Relaxed structures from a DFT study of As on Zr's site in ZrSiO4 (I41/amd)

They can include metastable forms and reference structures, such as a clean host or a free molecule. Learned potentials proposed many of the starting structures, and made any amorphous part.

A periodic cell (AsO64Si16Zr15, charge +1), relaxed in r2SCAN with forces of up to 0.16 eV/Å left:
96
Lattice="6.6226 -6.6226 5.988 6.6226 6.6226 5.988 -6.6226 -6.6226 5.988" pbc="T T T"
O -1.216 -1.65 2.667
O 1.217 -1.65 2.668
Si 0 -1.649 3.745
Zr 3.313 1.665 3.743
O 3.376 -2.868 4.178
O 3.373 -0.43 4.178
O 0 -2.866 4.822
O 0 -0.432 4.821
Zr 0 -4.972 5.235
Si 3.421 -1.649 5.244
O -4.535 -4.954 5.666
O -2.093 -4.955 5.663
O 2.094 -4.955 5.662
O 4.536 -4.953 5.664
O 2.094 1.657 5.661
O 4.537 1.652 5.666
O 2.208 -1.651 6.327
O 4.691 -1.648 6.342
Si -3.314 -4.958 6.738
Si 3.314 -4.958 6.737
Zr -0.001 -1.647 6.733
As 6.623 -1.638 6.692
Si 3.313 1.659 6.737
Zr 6.624 4.974 6.747
O 6.623 -6.063 7.15
O 6.623 -3.582 7.122
O 6.623 0.285 7.126
O 6.623 2.765 7.149
O 0.001 -6.177 7.151
O 0.001 -3.732 7.16
O -3.317 -6.179 7.813
O 3.317 -6.178 7.813
O -3.317 -3.737 7.811
O 3.317 -3.738 7.811
O 3.317 0.438 7.81
O 3.317 2.879 7.813
Zr -3.304 -8.273 8.234
Zr 3.305 -8.272 8.239
Si 0.001 -4.958 8.225
Si 6.623 -4.843 8.228
Si 6.623 1.549 8.231
Zr 3.32 -1.65 8.258
O -1.216 -1.649 8.649
O 1.217 -1.649 8.649
O 5.42 -1.646 8.614
O 7.827 -1.646 8.616
O -1.213 -8.267 8.667
O 1.213 -8.267 8.666
O -1.214 -4.973 9.305
O 1.215 -4.972 9.305
O 5.403 -4.893 9.294
O 7.843 -4.893 9.295
O 5.402 1.597 9.294
O 7.843 1.597 9.295
Si 0 -8.279 9.739
Zr 3.312 -4.957 9.733
Si 0 -1.65 9.731
Si 6.623 -1.647 9.715
Zr 3.307 1.659 9.732
Zr 9.937 1.658 9.73
O 3.246 -9.492 10.167
O 3.25 -7.051 10.167
O 3.311 -2.865 10.162
O 9.936 -2.865 10.163
O 3.313 -0.434 10.162
O 9.934 -0.433 10.163
O 0 -9.474 10.849
O -0.001 -2.867 10.814
O 6.623 -2.86 10.795
O 0 -0.436 10.816
O 6.623 -0.437 10.797
O 0 -7.094 10.873
Zr 0.001 -11.584 11.207
Si 3.202 -8.272 11.231
Zr 0 -4.96 11.208
Zr 6.621 -4.949 11.225
Si 3.306 -1.649 11.24
Si 9.94 -1.649 11.241
O 4.529 -4.965 11.649
O 2.086 -4.97 11.654
O 1.932 -8.27 12.33
O 4.414 -8.273 12.315
O 2.08 -1.649 12.306
O 4.527 -1.649 12.31
O 8.72 -1.65 12.312
O 11.165 -1.649 12.308
Si 3.309 -4.963 12.726
Zr 6.621 -1.65 12.718
O 6.623 -6.189 13.144
O 6.624 -3.742 13.142
O 3.305 -6.185 13.798
O 3.306 -3.743 13.801
Zr 3.304 -8.271 14.246
Si 6.623 -4.965 14.211
O 5.408 -4.957 15.29
O 7.838 -4.957 15.29

A periodic cell (AsO64Si16Zr15, charge -1), relaxed in r2SCAN with forces of up to 0.18 eV/Å left:
96
Lattice="6.6226 -6.6226 5.988 6.6226 6.6226 5.988 -6.6226 -6.6226 5.988" pbc="T T T"
O -1.224 -1.657 2.678
O 1.224 -1.657 2.678
Si 0 -1.658 3.743
Zr 3.316 1.652 3.749
O 3.316 -2.88 4.176
O 3.318 -0.44 4.177
O 0 -2.881 4.811
O 0 -0.437 4.813
Zr 0 -4.967 5.248
Si 3.316 -1.66 5.254
O -4.525 -4.981 5.665
O -2.088 -4.969 5.676
O 2.088 -4.969 5.676
O 4.525 -4.981 5.666
O 2.089 1.649 5.676
O 4.524 1.662 5.665
O 2.068 -1.66 6.303
O 4.479 -1.663 6.375
Si -3.312 -4.972 6.743
Si 3.312 -4.973 6.744
Zr 0 -1.661 6.74
Si 3.312 1.653 6.743
Zr 6.622 4.965 6.736
As 6.624 -1.666 6.902
O 6.624 0.456 7.15
O 0 -6.185 7.177
O 6.623 -6.2 7.177
O 6.623 -3.769 7.153
O 0 -3.749 7.156
O 6.623 2.888 7.181
O -3.314 -6.194 7.813
O 3.313 -6.194 7.814
O -3.308 -3.758 7.819
O 3.308 -3.758 7.819
O 3.306 0.438 7.819
O 3.315 2.875 7.814
Zr -3.301 -8.281 8.245
Zr 3.301 -8.282 8.242
Si 0 -4.959 8.243
Si 6.623 -4.971 8.241
Zr 3.314 -1.66 8.226
Si 6.623 1.655 8.24
O -1.221 -8.286 8.648
O 1.22 -8.286 8.648
O -1.219 -1.66 8.664
O 1.219 -1.66 8.664
O 5.395 -1.662 8.705
O 7.85 -1.662 8.705
O 5.402 -4.97 9.317
O 7.843 -4.97 9.317
O -1.231 -4.93 9.296
O 1.231 -4.93 9.297
O 5.404 1.651 9.318
O 7.842 1.651 9.318
Si 0 -8.282 9.744
Zr 3.306 -4.97 9.737
Si 0 -1.659 9.742
Zr 3.309 1.651 9.737
Zr 9.938 1.651 9.738
Si 6.622 -1.66 9.767
O 3.307 -9.501 10.163
O 3.305 -7.063 10.165
O 3.317 -2.882 10.164
O 9.929 -2.882 10.164
O 3.316 -0.437 10.164
O 9.929 -0.437 10.164
O 0 -9.573 10.693
O 0 -6.984 10.682
O 0 -2.881 10.813
O 6.622 -2.883 10.83
O 0 -0.436 10.811
O 6.623 -0.436 10.83
Zr 0 -11.556 11.234
Si 3.307 -8.283 11.243
Zr 0 -5.009 11.237
Zr 6.624 -4.973 11.235
Si 3.313 -1.659 11.231
Si 9.933 -1.659 11.231
O 2.099 -4.96 11.653
O 4.535 -4.973 11.664
O 4.555 -8.282 12.291
O 2.096 -1.659 12.307
O 4.533 -1.66 12.303
O 8.712 -1.66 12.302
O 11.15 -1.659 12.306
O 2.143 -8.285 12.363
Si 3.311 -4.97 12.731
Zr 6.623 -1.659 12.753
O 6.623 -6.194 13.146
O 6.623 -3.759 13.162
O 3.316 -6.185 13.807
O 3.308 -3.748 13.802
Zr 3.309 -8.284 14.214
Si 6.623 -4.982 14.23
O 5.392 -5.006 15.285
O 7.853 -5.006 15.285
